PBE0 predicts that Na4AuIBrCl (space group P2/m) (+1.6% uniaxial strain along [001]) has a theoretical minimum direct band gap of 3.498 eV.

DFT-PBEsol predicts that B₂NP (space group I4̄2d, #122) (-3.6% (001) biaxial strain) has a strain energy per atom of 40.36 meV per atom and an average of the two in-plane principal stresses (tension taken as positive) of -22.18 GPa.

hybrid DFT (HSE06) gives Cu₂TiTe₃ (space group Imm2, #44) an atomic volume of 27.6 Å^3/atom. Experiment gives Cu2TiTe3 (C2/m) a volume of 23.34 Å³/atom (diffraction).

hybrid DFT (HSE06) predicts that Ba₄Pt (space group Pm3̄m, #221) has an atomic volume of 52.6 Å^3/atom.

DFT (LDA) gives ordered Mg₀.₅Zn₀.₅O (space group P3̄m1, #164) ([0001] axis strained uniaxially by +1%) a strain energy per atom of 0.867 meV per atom and a uniaxial stress (tension positive) of 3.030 GPa.

DFT (r2SCAN) predicts that InGaN2 (space group P-4m2) (at 15 GPa) has a lattice parameter along the a axis of 3.257 angstrom, a lattice parameter c of 4.684 angstrom, a crystal density of 7.103 g cm⁻³, a mean nearest-neighbour distance of 1.967 angstrom, a smallest first-neighbour distance of nitrogen of 1.925 angstrom and a maximum distance from N to its first-shell neighbors of 2.093 angstrom.

GW (G0W0 from r2SCAN) gives NaLiHfF₆ (space group P312, #149) a theoretical bandgap energy of 11.85 eV.

PET-MAD-S 1.6 (machine-learned potential) predicts that ScPt₂In (space group P4/mmm, #123) has a K0 of 134 GPa.

hybrid DFT (HSE06) predicts that hexagonal germanium(IV) oxide (+3% (0001) biaxial strain, out-of-plane dimension fixed) (remark: without LO-TO splitting) has a highest-frequency Γ mode without LO–TO splitting of 977 cm⁻¹. Experiment gives unstrained GeO2 (P3121) a highest zone-centre phonon of 960 cm⁻¹ (Raman).

DFT-PBEsol predicts that Be₂CdSe₂Te (space group Cmc2₁, #36) has a shear sound speed (polycrystalline) of 2.407 km s⁻¹ and a θD from elastic constants of 287.3 K.

DFT-PBEsol gives Cd3ZnSe4 (space group P-43m) (at 10 GPa) (remark: without LO-TO splitting) a highest-frequency Γ mode without LO–TO splitting of 258 cm⁻¹.

AM05 predicts that LiYSe2 (space group P3m1) has a theoretical minimum direct band gap of 2.722 eV.

sX-LDA predicts that 1T-PdSe2 (space group P-3m1) has a near-Fermi-level density of states (DOS, window half-width ≈ 0.2 eV) of 0.339 states/eV per atom and a mean Fermi velocity ⟨vF⟩ of 6.838 10⁵ m/s.

r2SCAN+D3(BJ) predicts that ZrTi2SnS8 (space group P2/m) (remark: without LO-TO splitting) has a highest-frequency Γ mode without LO–TO splitting of 381 cm⁻¹.

DFT (r2SCAN) predicts that strontium selenate (space group I4₁/a, #88) (-1.5% (001) biaxial strain) has a static dielectric constant κ of 9.1.

LDA (VWN) gives YHf₂N₃ (space group I4/mmm, #139) a near-Fermi-level density of states (DOS, window half-width ≈ 0.2 eV) of 0.244 states/eV per atom.

hybrid DFT (HSE06) gives SrMgAl₄ (space group P6/mmm, #191) a near-Fermi-level density of states (DOS, window half-width ≈ 0.2 eV) of 0.396 states/eV per atom.

rVV10 predicts that NbO₂At (space group Cmcm, #63) has a lowest q = 0 optical phonon frequency ν_opt (minus sign if imaginary) of -114.8 cm⁻¹.

WC gives Ti₂W₃CN₄ (space group P3m1, #156) (remark: doubtful: it includes the strain energy of another functional's geometry) an E_f of -0.93 eV atom⁻¹.

rMGGAC predicts that Cs₄Li₄Te₃Se (space group I4mm, #107) (remark: doubtful) has a conduction-band effective mass of 0.76 m₀.

DFT (r2SCAN) predicts that Ba2Ga (space group I4/mcm) has a lowest q = 0 optical phonon frequency ν_opt (minus sign if imaginary) of -79.06 cm⁻¹.

DFT-PBEsol predicts that MgZrPbO₅ (space group P1̄, #2) has a lowest q = 0 optical phonon frequency ν_opt (minus sign if imaginary) of 81.75 cm⁻¹, a mean electronic dielectric constant ε∞ of 5.389 and a directionally averaged long-wavelength refractive index of 2.321.

BLYP+D3 gives AsOCl (space group P4/nmm) (remark: doubtful) a hole effective mass (harmonic mean over directions) of 1.216 m₀.

HISS predicts that double perovskite LiLa₂RuO₆ (remark: not the ground state) has a theoretical bandgap energy of 3.24 eV.

DFT-PBEsol gives Ta3NbMo2 (space group P4/mmm) a C33 of 328.1 GPa, a C44 of 55.22 GPa, a νH of 0.368, a polycrystalline longitudinal sound velocity of 4.763 km s⁻¹, a shear sound speed (polycrystalline) of 2.175 km s⁻¹ and a θD from elastic constants of 285.4 K.

optB88-vdW gives CsKWO₂F₄ (space group Cm, #8) a mixing enthalpy with respect to C2/m Cs₂WO₂F₄ and C2/m K₂WO₂F₄ of 19.46 meV per atom.

DFT (r2SCAN) predicts that V3Zn6Al2Ga (space group C2/m) (at 6 GPa) has a near-Fermi-level density of states (DOS, window half-width ≈ 0.4 eV) of 0.316 states/eV per atom.

PET-OMat-S (machine-learned potential) predicts that Ta5V (space group P4/mmm) (+3% uniaxial strain along [110], other dimensions held) has a strain energy per atom of 10.65 meV per atom and a uniaxial stress (tension positive) of 6.394 GPa.

DFT-PBEsol predicts that RbTaSI₃Cl (space group P1, #1) has an atomic volume of 35.5 Å^3/atom.

r2SCAN+D3(BJ) gives ordered Al₂Te₀.₅S₂.₅ (space group P1, #1) (remark: doubtful: it includes the strain energy of another functional's geometry) a mixing enthalpy with respect to Cc Al₂Te₃ and Cc Al₂S₃ of 29.64 meV per atom.

evGW0@r2SCAN predicts that MoHgInF6 (space group P312) (remark: doubtful) has a theoretical bandgap energy of 3.65 eV.

hybrid DFT (HSE06) predicts that V₅Ge (space group Cmmm, #65) has a θD from elastic constants of 491.8 K.